{"compound": "Ni5Cu4Ge2Sb", "space_group": "P3m1", "method": "LDA", "density of states within about 0.4 eV of the Fermi level [states/eV per atom]": 0.505}
{"compound": "CN4OZr6", "space_group": "C2", "system": "ε_biax = +1.5% in the (001) plane", "method": "r2SCAN", "density of states within about 0.4 eV of the Fermi level [states/eV per atom]": 0.296, "energy relative to the unstrained cell [meV/atom]": 7.658, "mean in-plane stress, positive in tension [GPa]": 6.534}
{"compound": "Mg4SSn2Te5", "space_group": "P3m1", "method": "optB88-vdW", "density of states within about 0.4 eV of the Fermi level [states/eV per atom]": 0.056}
{"compound": "IrLa4O7", "space_group": "C2/m", "method": "r2SCAN", "density of states within about 0.4 eV of the Fermi level [states/eV per atom]": 0.212}
{"compound": "Au4V", "space_group": "C2/m", "system": "ε_biax = -1.6% in the (001) plane", "method": "PBEsol", "density of states within about 0.4 eV of the Fermi level [states/eV per atom]": 0.757, "largest spin moment on one atom [μB]": 1.982, "energy relative to the unstrained cell [meV/atom]": 5.002, "mean in-plane stress, positive in tension [GPa]": -3.097, "experiment": "unstrained Au4V (I4/m): ordered moment = 1 μB (for V, pulsed-field magnetization)"}
{"compound": "CrPt2V", "space_group": "P4/mmm", "method": "PBEsol", "remark": "doubtful: the run may have ended in a false, metastable or unconverged electronic or spin state", "density of states within about 0.4 eV of the Fermi level [states/eV per atom]": 1.049, "largest spin moment on one atom [μB]": 0.000, "spin polarisation near the Fermi level [%]": 16.42}
{"compound": "Al7Ca2CdIr2", "space_group": "P2/m", "method": "PBEsol", "density of states within about 0.4 eV of the Fermi level [states/eV per atom]": 0.366, "shear modulus (Hill average) [GPa]": 43.08, "Young's modulus (Hill average) [GPa]": 110.0, "Poisson's ratio (Hill average)": 0.277, "longitudinal speed of sound in a polycrystal [km/s]": 5.008, "transverse speed of sound in a polycrystal [km/s]": 2.782}
{"compound": "CaCoS6Sr2", "space_group": "P21/c", "system": "moments aligned ferromagnetically", "method": "HSEsol", "density of states within about 0.4 eV of the Fermi level [states/eV per atom]": 0.395, "spin polarisation near the Fermi level [%]": -50.26, "largest spin moment on one atom [μB]": 0.230}
{"compound": "Ag2Au9Cu", "space_group": "C2/m", "system": "ε_biax = -0.75% in the (100) plane", "method": "HSE06", "density of states within about 0.4 eV of the Fermi level [states/eV per atom]": 0.229, "energy relative to the unstrained cell [meV/atom]": 1.314, "mean in-plane stress, positive in tension [GPa]": -1.551}
{"compound": "NbRu6Ti5", "space_group": "Immm", "method": "vdW-DF3-opt2", "density of states within about 0.4 eV of the Fermi level [states/eV per atom]": 0.517}
{"compound": "manganese aluminium boride MAB phase", "system": "moments aligned ↑↑↓", "method": "PBEsol", "density of states within about 0.4 eV of the Fermi level [states/eV per atom]": 0.596, "spin polarisation near the Fermi level [%]": 13.03, "largest spin moment on one atom [μB]": 0.308, "energy relative to the parallel start [meV per Mn atom]": 0.000, "experiment": "Mn2AlB2 (Cmmm): ordered moment = 0.71 μB (for Mn, 1.6 K, neutron powder diffraction)"}
{"compound": "CO2 (carbon dioxide)", "space_group": "Fm-3m", "method": "rVV10", "density of states within about 0.4 eV of the Fermi level [states/eV per atom]": 0.800, "energy relative to the Pbcn structure [meV/atom]": 3536}
{"compound": "Cr2N4TaTi", "space_group": "Cm", "method": "mBEEF", "density of states within about 0.4 eV of the Fermi level [states/eV per atom]": 0.312}
{"compound": "Cu10AlIn", "space_group": "P-62m", "method": "LDA", "density of states within about 0.4 eV of the Fermi level [states/eV per atom]": 0.265}
{"compound": "Cu2La2O5", "space_group": "Pbam", "method": "TASK", "density of states within about 0.4 eV of the Fermi level [states/eV per atom]": 0.232}
{"compound": "CoIn2Pd3", "space_group": "Cm", "method": "PBEsol", "density of states within about 0.4 eV of the Fermi level [states/eV per atom]": 0.754, "spin polarisation near the Fermi level [%]": -46.70, "largest spin moment on one atom [μB]": 1.515}
{"compound": "Cu3P2O8", "space_group": "P-1", "method": "LDA", "remark": "not the ground state", "density of states within about 0.4 eV of the Fermi level [states/eV per atom]": 0.394, "spin polarisation near the Fermi level [%]": -8.04, "largest spin moment on one atom [μB]": 0.465, "experiment": "ordered moment = 0.68 μB (for Cu)"}
{"compound": "Bi2In6PSb3", "space_group": "Cm", "method": "HSE06", "density of states within about 0.4 eV of the Fermi level [states/eV per atom]": 0.053}
{"compound": "Nb2SSe9Sn3", "space_group": "P3m1", "method": "LDA", "density of states within about 0.4 eV of the Fermi level [states/eV per atom]": 0.315}
{"compound": "Ba3NaO9Ta2", "space_group": "P-3m1", "method": "BEEF-vdW", "density of states within about 0.4 eV of the Fermi level [states/eV per atom]": 0.668}
{"compound": "Ti5Ni3Pd3Al", "space_group": "Imm2", "system": "at 9 GPa", "method": "MS-PBEl", "density of states within about 0.4 eV of the Fermi level [states/eV per atom]": 0.997}
{"compound": "Ge4IrNi4PdSi2", "space_group": "I4mm", "system": "biaxially strained by +2.4% in the (100) plane, cell otherwise fixed", "method": "SOGGA", "density of states within about 0.4 eV of the Fermi level [states/eV per atom]": 0.506}
{"compound": "Ga3Al5N7P", "space_group": "P3m1", "method": "WC", "density of states within about 0.4 eV of the Fermi level [states/eV per atom]": 0.062}
{"compound": "Al7Nb2Ni2Ta", "space_group": "Cm", "system": "under uniaxial strain of +3% in the [010] direction, other dimensions fixed", "method": "BEEF-vdW", "density of states within about 0.4 eV of the Fermi level [states/eV per atom]": 0.658, "energy relative to the unstrained cell [meV/atom]": 11.14, "uniaxial stress, positive in tension [GPa]": 7.656}